First-principles data

Within r2SCANh, SnTi$_3$S$_8$ (P$\bar{4}$) is found to have a calculated band gap of 2.2 eV.
AlCu (Pm$\bar{3}$m) was studied in optB88-vdW, where its volume equals 13 Å³ per atom. Experiment gives AlCu (C2/m) a volume of 14.03 Å³/atom (diffraction).